At the LDA level, Ni2AgSn (Fm-3m) shows a density of states N(E) averaged over approximately EF ± 0.2 eV of 0.547 states/eV per atom and an average band velocity magnitude at EF of 6.337 10⁵ m/s. According to r2SCAN, WMoRhAl5 (P4/mmm) has a density of states N(E) averaged over approximately EF ± 0.2 eV of 0.678 states/eV per atom, a Hill-averaged shear modulus GH of 72.57 GPa, a Hill-averaged Young's modulus of 190.8 GPa, an elastic constant C11 of 235.4 GPa, an elastic constant C12 of 162.8 GPa and an elastic constant C13 of 121.8 GPa. At the PBEsol level, B2 ScAg (Pm-3m) shows a density of states N(E) averaged over approximately EF ± 0.2 eV of 0.866 states/eV per atom, an average band velocity magnitude at EF of 4.274 10⁵ m/s, an elastic constant C11 of 122.7 GPa, an elastic constant C12 of 76.00 GPa and an elastic constant C44 of 48.86 GPa. According to revTPSS, TiNbTaAl5 (P4/mmm) (remark: doubtful) has a density of states N(E) averaged over approximately EF ± 0.2 eV of 0.347 states/eV per atom. According to LDA, MoTaCN (P4/mmm) has a density of states N(E) averaged over approximately EF ± 0.2 eV of 0.525 states/eV per atom and an average band velocity magnitude at EF of 6.498 10⁵ m/s. According to PBE, purple plague (AuAl2) has a density of states N(E) averaged over approximately EF ± 0.2 eV of 0.306 states/eV per atom, an average band velocity magnitude at EF of 10.96 10⁵ m/s, a Hill-averaged shear modulus GH of 38.37 GPa, a Hill-averaged Young's modulus of 102.6 GPa, an elastic constant C11 of 139.9 GPa and an elastic constant C12 of 87.55 GPa. At the r2SCAN level, L11 PtCu (R-3m) (+3% biaxial strain in the (0001) plane, other dimensions held) (remark: doubtful) shows a density of states N(E) averaged over approximately EF ± 0.2 eV of 0.441 states/eV per atom. At the r2SCAN level, Heusler HfNi2Al (Fm-3m) shows a density of states N(E) averaged over approximately EF ± 0.2 eV of 0.674 states/eV per atom and an average band velocity magnitude at EF of 3.966 10⁵ m/s. According to PBEsol, rutile-type iridium oxide has a density of states N(E) averaged over approximately EF ± 0.2 eV of 0.468 states/eV per atom, a ħω_p (directional average) of 3.941 eV, a Drude plasma frequency for light polarized in the basal plane of 4.240 eV, a bare c-axis plasma frequency ωp,c of 3.262 eV, a (ρλ)_avg over directions of 11.90 10⁻¹⁶ Ω m² and a (ρλ)_ab of 10.70 10⁻¹⁶ Ω m². According to r2SCAN, TaMo3 (Cmmm) has a density of states N(E) averaged over approximately EF ± 0.2 eV of 0.440 states/eV per atom, an average band velocity magnitude at EF of 7.305 10⁵ m/s, a ħω_p (directional average) of 7.033 eV and a (ρλ)_avg over directions of 9.046 10⁻¹⁶ Ω m². According to r2SCAN, ZrNbC (R3m) has a density of states N(E) averaged over approximately EF ± 0.2 eV of 0.633 states/eV per atom and an average band velocity magnitude at EF of 4.069 10⁵ m/s. According to PBE, Hf2Ge (I4/mcm) (at 3 GPa) has a density of states N(E) averaged over approximately EF ± 0.2 eV of 0.383 states/eV per atom. According to PBEsol, TaWGe4 (P4/mmm) has a density of states N(E) averaged over approximately EF ± 0.2 eV of 0.288 states/eV per atom, a Hill-averaged shear modulus GH of 139.4 GPa, a Hill-averaged Young's modulus of 331.7 GPa, an elastic constant C11 of 292.6 GPa, an elastic constant C12 of 140.2 GPa and an elastic constant C13 of 91.18 GPa. According to PBEsol, vanadium dihydride (Fm-3m) (on the lattice of NbH2) has a density of states N(E) averaged over approximately EF ± 0.2 eV of 0.651 states/eV per atom, an average band velocity magnitude at EF of 2.681 10⁵ m/s, a maximum local spin moment of 0.000 μ_B, a ħω_p (directional average) of 4.159 eV and a (ρλ)_avg over directions of 8.451 10⁻¹⁶ Ω m². According to PBEsol, body-centered cubic molybdenum (+1% uniaxial strain along [111]) has a density of states N(E) averaged over approximately EF ± 0.2 eV of 0.615 states/eV per atom, an average band velocity magnitude at EF of 8.074 10⁵ m/s, a ħω_p (directional average) of 8.769 eV, a Drude plasma frequency for light polarized in the basal plane of 8.752 eV, a bare c-axis plasma frequency ωp,c of 8.803 eV and a (ρλ)_avg over directions of 5.937 10⁻¹⁶ Ω m². In experiments on Mo (Im-3m), the product of resistivity and mean free path is 7.7 10⁻¹⁶ Ω m² (film, 295 K, by Fuchs' model, Fuchs-Sondheimer fit of resistivity against thickness). In experiments on unstrained Mo (Im-3m), the plasma energy is 7.5 eV and the plasma energy is 7.46 eV (by Drude fit to optical constants). At the r2SCAN level, tantalum (Im-3m) shows a density of states N(E) averaged over approximately EF ± 0.2 eV of 1.251 states/eV per atom, an average band velocity magnitude at EF of 6.190 10⁵ m/s, a ħω_p (directional average) of 8.847 eV and a (ρλ)_avg over directions of 4.333 10⁻¹⁶ Ω m². In experiments on it, the plasma energy is 7.2 eV (295 K, Drude fit).